Computed values

Calculations on NaBaCdSb (P42/mmc) with SevenNet-0 (machine-learned potential) yield a V/N of 33.1 A^3/atom. When V2MgCaO7 (P21/c) is measured, the volume is 12.36 Å³/atom (diffraction). Calculations on monoclinic V₂MgCaO₇ (C2) with PBEsol yield a V/N of 13.2 A^3/atom. Calculations on orthorhombic Ni₄In (Immm) (no spin) with r2SCAN yield a V/N of 12.3 A^3/atom. With r2SCAN, we obtain for rhombohedral Ga₄B₃As₇ (R3) a V/N of 18.4 A^3/atom. Calculations on monoclinic BiBa₅PO₂ (Cm) with mBEEF yield a V/N of 33.0 A^3/atom. Calculations on rhombohedral Mg₃S₂Se (R3m) with HSE06 yield a V/N of 23.9 A^3/atom. Calculations on orthorhombic Al₃InP₃As (Pmm2) with GFN1-xTB (tight binding) yield a V/N of 22.6 A^3/atom. Calculations on tetragonal NbTaSr₂N₂O₄ (P4cc) with r2SCAN yield a V/N of 13.3 A^3/atom. With LDA, we obtain for hexagonal NaGeSb (P6₃mc) a V/N of 26.6 A^3/atom. With MACE-MPA-0 (machine-learned potential), we obtain for rhombohedral PbSnAlNaO₆ (R3) a V/N of 12.3 A^3/atom. Calculations on orthorhombic ordered MnSe₀.₅Te₀.₅ (Pmmn) with r2SCAN (remark: not the ground state) yield a V/N of 22.9 A^3/atom. Calculations on triclinic C₄H₁₀Se (P1) (+1% biaxial strain in the (010) plane) with rVV10 yield a V/N of 9.3 A^3/atom. Calculations on monoclinic Sn₂Al₂TeSe (P2/m) with r2SCAN+rVV10 yield a V/N of 30.4 A^3/atom. With BEEF-vdW, we obtain for rhombohedral ordered Bi₂Se₁.₅Te₁.₅ (R3m) (+1.6% uniaxial strain along [11-20]) a V/N of 34.5 A^3/atom. With PBEsol, we obtain for monoclinic ordered Mg₀.₅Hg₀.₅S (Cm) (+1% biaxial strain in the (001) plane) a V/N of 24.0 A^3/atom. Calculations on tetragonal InPd₄Mn₃ (I4/mmm) (at 4 GPa) with PBEsol (remark: not the ground state) yield a V/N of 14.6 A^3/atom. Experimentally, MgTe (P63mc) has a volume of 33.00 Å³/atom (diffraction). With HSE06+D3, we obtain for zinc-blende magnesium telluride a V/N of 33.1 A^3/atom. With rev-vdW-DF2, we obtain for rhombohedral PtTi₃S₈ (R3̄m) (at 3 GPa) a V/N of 18.1 A^3/atom. With r2SCAN+D3(BJ), we obtain for monoclinic Bi₄Te₄SeS (P2/m) (-2.25% uniaxial strain along [010]) a V/N of 32.1 A^3/atom. Calculations on Ga4C3 (R-3m) with SevenNet-0 (machine-learned potential) yield a V/N of 12.9 A^3/atom. In the lab, C28H15N5 (P-1) at ambient pressure shows a volume of 10.91 Å³/atom (293 K, diffraction). With rVV10, we obtain for triclinic C₂₈H₁₅N₅ (P1̄) (at 1.5 GPa) a V/N of 9.4 A^3/atom. With r2SCAN, we obtain for rhombohedral CrV₂TiC₄ (R3m) (+1.5% biaxial strain in the (0001) plane) a V/N of 9.2 A^3/atom. In the lab, unstrained SiC (R3m) shows a volume of 10.34 Å³/atom (diffraction). With Tersoff (force field), we obtain for 87R-SiC (R3m) (+1.6% biaxial strain in the (0001) plane) a V/N of 10.7 A^3/atom. Measurements on unstrained Cu2ZnGeSe4 (I-42m) find a volume of 21.73 Å³/atom (diffraction). Calculations on stannite CZGSe (I4̄2m) (+1.5% biaxial strain in the (110) plane) with r2SCAN yield a V/N of 22.2 A^3/atom.